PBEsol predicts that ZnPtAl5 (P4/mmm) has a room-temperature resistivity of 13.5 micro-ohm cm.

r2SCAN gives AlGa₄P₃As₂ (R3m) a unit cell dimension a of 3.918 Å, a unit-cell edge length c of 48.00 Å, a mass density of 4.283 g cm⁻³, an average nearest-neighbor distance ⟨d_NN⟩ of 2.380 Å, a shortest Ga–neighbor distance in the first coordination shell of 2.358 Å and a longest Ga–X distance (X = first-shell neighbor) of 2.450 Å.

HSE06 gives CuAuZnGeSe4 (I-4) (on the lattice of CuAuZnGeS4) a theoretical band-gap energy of 1.18 eV.

TM gives NaCl-type ZnS a cell volume per atom of 16.0 Å3/atom. In the lab, ZnS (P63mc) shows a volume of 19.81 Å³/atom (diffraction).

PET-OMat-S (machine-learned potential) predicts that rock salt BaTe (Fm3̄m) (+1.5% biaxial strain in the (110) plane) (remark: without LO-TO splitting) has a top zone-centre optical mode of 87 cm^-1.

PBEsol gives ZnTeO₄ (P2/c) (remark: without LO-TO splitting) a top zone-centre optical mode of 751 cm^-1.

r2SCAN+rVV10 gives NiCu3 (Pmmm) a cell volume per atom of 11.0 Å3/atom.

r2SCAN predicts that Cu₂Ru₃Mo (P4/mmm) (on the lattice of MoPt3Cu2) has a c-axis resistivity scaling figure of merit (ρ_0λ) of 10.60 10⁻¹⁶ Ω m².

r2SCAN gives MgSbS (Pmn2₁) a theoretical band-gap energy of 0.00 eV.

r2SCAN predicts that MgCuZnCdSe4 (I-4) (at 4 GPa) has a cell volume per atom of 23.0 Å3/atom.

r2SCAN+rVV10 gives K2GaBiO4 (P2/m) a hole effective mass (harmonic mean over directions) of 1.013 mₑ.

PBEsol gives LaCoPoO6 (P312) a ΔE_f of -1.66 eV/atom.

rigid-ion Morse (force field) gives Sn₃Sr₂O₈ (C2/m) a G_H of 40.69 GPa, a Young's modulus (Voigt–Reuss–Hill average) of 107.0 GPa, an ω_max(Γ) of the simulation cell of 736.8 cm^-1, a ν_VRH of 0.315, a longitudinal wave velocity of the polycrystalline aggregate of 5.214 km/s and a polycrystalline shear wave velocity of 2.708 km/s.

PBEsol gives Al₂GaN₃ (I4̄m2) (+2.4% uniaxial strain along [100], other dimensions held) a strain-induced change in total energy of 7.127 meV per atom and a uniaxial stress σ (positive in tension) of 8.837 GPa.

HSE06 gives Cs2Se (Fm-3m) a ΔE_f of -1.17 eV/atom.

vdW-DF3-opt1 gives PtLaI (P3̄m1) a theoretical band-gap energy of 1.02 eV.

r2SCAN+SOC predicts that WSi₂C₃ (P6₃mc) has an electronic DOS in a window of about ±0.4 eV centered on the Fermi energy of 0.270 states/eV per atom.

PBEsol gives BaSr2La4O9 (R3) a cell volume per atom of 18.5 Å3/atom.

PET-OMAD-S (machine-learned potential) gives CuAuY₂Ge₂ (P3m1) a C44 of 66.30 GPa, a ν_VRH of 0.272, a longitudinal wave velocity of the polycrystalline aggregate of 4.471 km/s, a polycrystalline shear wave velocity of 2.503 km/s and a Debye temperature derived from elastic moduli of 309.2 K.

PBEsol predicts that Hf3ZrSn2C2 (P3m1) has a cell volume per atom of 17.1 Å3/atom.

PBEsol predicts that KTaO3 (Pm-3m) (+1.2% uniaxial strain along [001]) (remark: doubtful: two programs disagree under PBEsol) has a minimum optical phonon frequency ω_min at the Γ point (imaginary modes negative) of -132.8 cm^-1.

MACE-MPA-0 (machine-learned potential) gives MgGe₃S₂Se₂ (R3̄m) (remark: without LO-TO splitting) a top zone-centre optical mode of 255 cm^-1.

LDA gives Pt₂Mo₅W (P4̄m2) (remark: doubtful) an electronic DOS in a window of about ±0.2 eV centered on the Fermi energy of 1.033 states/eV per atom.

PBEsol predicts that Ga₂Mo₃HfC₂ (P3m1) has a room-temperature resistivity of 38.4 micro-ohm cm.

PET-OMat-S+D3(BJ) (machine-learned potential) predicts that rock-salt CaO (Fm-3m) (-2% biaxial strain in the (110) plane) has a strain-induced change in total energy of 8.310 meV per atom and a mean in-plane stress σ_∥ (positive = tensile) of -4.939 GPa.

PET-OMAD-S (machine-learned potential) gives rock salt ZrN (Fm3̄m) (-3% uniaxial strain along [111]) a strain-induced change in total energy of 8.695 meV per atom and a uniaxial stress σ (positive in tension) of -7.653 GPa.

HSE06 gives L11 CuPt a cell volume per atom of 13.7 Å3/atom.

PBEsol+SOC gives L12 Pd₃Cr an electronic DOS in a window of about ±0.4 eV centered on the Fermi energy of 1.194 states/eV per atom, a max. atomic spin moment m_s of 3.065 μB and a maximum absolute site-resolved orbital moment m_orb of 0.017 μB.

r2SCAN gives Zn₂RhV₅ (P4̄m2) (remark: doubtful) a room-temperature resistivity of 122.5 micro-ohm cm.

PBEsol predicts that HfTe (I4₁md) has a cell volume per atom of 22.8 Å3/atom.

HSE06 predicts that InSc₂YN₄ (P4/mmm) (+2% biaxial strain in the (001) plane) has a theoretical direct gap E_g,dir of 1.128 eV.

PBEsol predicts that Zn₄AgAu₃ (R3̄m) (+2.25% shear strain between [0001] and [11-20]) (remark: without LO-TO splitting) has a top zone-centre optical mode of 165 cm^-1.